| Compound | Symmetry | System | expt. | Method | Calculated electronic band gap [eV] |
|---|---|---|---|---|---|
| silver aluminum selenide AgAlSe2 | P4_2/m | (101) surface, 8.6 Å film | bulk AgAlSe2 (I-42d): band gap 2.55 eV | HSEsol | 3.33 |
| La2ScTiO6 | P21/c | - | - | HSEsol | 1.98 |
| Co-Cu-In compound CoCu2In3 | C2/m | - | - | N12 | 0.00 |
| lanthanum scandium germanide La2ScGe2 | - | (100)-oriented slab, about 8 Å thick (on the ordered crystal's own axes), with Ce for the outermost La | - | PBEsol | 0.00 |
| Zr-Ru-Pd-Ga compound ZrRuPdGa | I-4m2 | (100) surface, 6.3 Å film | - | HSE06 | 0.00 |
| Fe-Al compound Fe2Al | I4/mmm | (110) surface, 10.1 Å film | - | PBEsol+DMFT | 0.00 |
| Al2SbBi | I-42d | - | - | sX-LDA | 0.75 |
| Ni-Cu-In compound Ni3Cu5In4 | P-3m1 | (10-10) surface, 7.4 Å film | - | HSE06 | 0.00 |
| Ba-Ni-Ga compound BaNiGa2 | R-3m | (11-20) surface, 10.4 Å film | - | r2SCAN-L | 0.00 |
| calcium gallium iodide CaGaI3 | C2/m | (110) surface, 19.4 Å film | - | HSEsol | 3.70 |
| hcp Ru | P63/mmc | (10-11) surface, 8.2 Å film | bulk Ru (hexagonal, P63/mmc): band gap 0 eV (a metal, no gap) | HSE06 | 0.00 |
| SnWSe4 | P2/m | - | - | HISS | 0.00 |